CaPt3P in #129 by DFT (PBEsol) => total magnetic moment per atom 0.0 μB per atom
LiCaSb in #62 by DFT (r2SCAN) => optical dielectric constant calculated with r2SCAN 9.06
ErSCl in #59, temperature: 300 by Boltzmann equation in PET-OMat, on a structure that the potential relaxed and DFT didn't => wave-like tunneling fraction of κL at 300 K from the Boltzmann transport equation with a machine learning potential 2 %, τ_4ph⁻¹/τ_tot⁻¹ for heat-carrying phonons at T = 300 K (machine-learned potential, Boltzmann equation) 15 %, phonon MFP at 50% of cumulative κL at 300 K from the Boltzmann transport equation with an MLIP 63.0 nm
D019 MoRh3 by DFT (r2SCAN) => total magnetic moment per atom 0.0 μB per atom
Nd2Ti3O9 in #12 by DFT (r2SCAN) => E_f -3.5 eV atom⁻¹
Sr3As10P4 in #14 by DFT (r2SCAN) => electronic dielectric constant 9.54
ZrNbMo4 in #123 by DFT (r2SCAN) => atomic volume 17 Å^3/atom
Rb2Ge2Si2O7 in R-3m by hybrid DFT (HSE06) => computed band gap 4.8 eV
half-Heusler HfCoBi by r2SCAN+rVV10 => atomic volume 19 Å^3/atom
LaTiO2N in Ima2 by hybrid DFT (HSE06) => atomic volume 12 Å^3/atom
PtSbSe in #19 by DFT (r2SCAN) => total magnetic moment per atom 0.0 μB per atom
K2PtSn2 in Cmmm by r2SCAN+rVV10, from the optical spectrum => ħω_p (Drude) 2.88 eV
Si15N19 in #12 by DFT (r2SCAN) (remark: or more) => heaviest principal electron mass 50 mₑ, hole effective mass in the heaviest direction 50 mₑ
Mg2In3Sb4Cl in #119 by a calculation of effective masses (r2SCAN on HSE06's structure, without spin-orbit coupling) => hole effective mass in the lightest direction 0.77 mₑ, hole effective mass in the heaviest direction 2.87 mₑ, splitting between the top two valence bands at the VBM 0.00 eV, smallest vertical gap to the next band up among states near the conduction band edge 1.25 eV, minimum energy spacing between the highest and second-highest valence bands near the band edge 0.00 eV, energy separation between the CBM and the opposite-spin conduction band edge 0.00 eV
LaRhSbO in #129 by DFT (r2SCAN) => atomic volume 20 Å^3/atom
NaBaC8 in #156 by r2SCAN+rVV10 => density 3.06 g/cc, cohesive energy per atom 6.51 eV atom⁻¹, total DOS at the Fermi energy 0.173 per eV per atom
SnS in P21/m by DFT (r2SCAN) => conduction-band effective mass 0.19 mₑ; vs measured: SnS (Pnma): electron mass 0.45 m_e (density-of-states, approximate)
NaAl(SO4)2 in #148 by r2SCAN, of the electrons alone, at long wavelengths => optical refractive index 1.558, birefringence 0.004
zircon-type NbBO4 by an independent-particle absorption spectrum (r2SCAN, shifted to HSE06's gap) => electronic contribution to the relative permittivity at the independent-particle level 4.99, zero-frequency birefringence at the independent-particle level 0.075, long-wavelength refractive index (IPA) 2.23, optical birefringence at λ = 589 nm (provided ħω is below the direct bandgap) 0.068, refractive index n at 589 nm (below the direct band gap) 2.30, variation of the optical absorption onset with polarisation 0.20 eV
AlOBr in #59 by r2SCAN+D4 => total magnetic moment per atom 0.0 μB per atom
KIrTe2 in #164, element: Te by r2SCAN+rVV10, harmonic => lowest zone-center optical phonon frequency from r2SCAN (imaginary modes shown as negative) 98 cm^-1, maximum Γ-point phonon frequency ω_max (r²SCAN, no non-analytic term correction) 183 cm^-1, r2SCAN minimum phonon frequency ω_min over cell-doubling modes (< 0 if imaginary) 29 cm^-1, r2SCAN most negative phonon frequency (0 if no imaginary modes) 0 cm^-1, upper limit of the r2SCAN phonon spectrum 186 cm^-1, mode-averaged phonon frequency ω_avg from the r2SCAN meta-GGA 131 cm^-1
RbCdScTe3 in #63 by DFT (r2SCAN) => total magnetic moment per atom 0.0 μB per atom
PdAu2Cd in #123, wavelength: 633, thickness: 10 by r2SCAN, from the optical spectrum => ħω_p (Drude) 6.19 eV
Rb3ScP2 in #72 by DFT (r2SCAN) => total magnetic moment per atom 0.0 μB per atom
LiZnSb in F-43m, element: Sb by PBEsol, harmonic => PBEsol rms displacement of Sb along one axis at 298 K 0.094 angstrom
Cs2H(SH) in #99 by the Bethe-Salpeter equation (on r2SCAN's bands) => S1 exciton binding energy (BSE) 0.700 eV, splitting between the lowest singlet and the lowest bright exciton 15 meV, splitting between the lowest singlet and the first non-dark singlet 0.000 meV, total oscillator strength of the lowest bright exciton 3.60 per nm³, f_osc (first bright exciton, optimal polarization) 10.8 per nm³, ΔEST 515.6 meV
SrAu2 in #74 by r2SCAN+rVV10 => atomic volume 24 Å^3/atom; vs measured: volume 24.15 Å³/atom (diffraction)
CsB3O5 in #76 by DD-r2SCANH with spin-orbit coupling => computed band gap 8.8 eV; vs measured: CsB3O5 (P212121): optical gap 7.42 eV (absorption edge)
Li2V8Au3H7 in #119 by DFT (r2SCAN) => total magnetic moment per atom 0.0 μB per atom
LiAuS in #67 by vdW-DF-cx => atomic volume 19 Å^3/atom; vs measured: LiAuS (Fddd): volume 18.69 Å³/atom (153 K, diffraction)
Ti3SnC2 in #164 by DFT (PBEsol) => room-temperature resistivity 16 μΩ-cm
NaCrVO6 in #143 by DFT (r2SCAN) => computed band gap 2.1 eV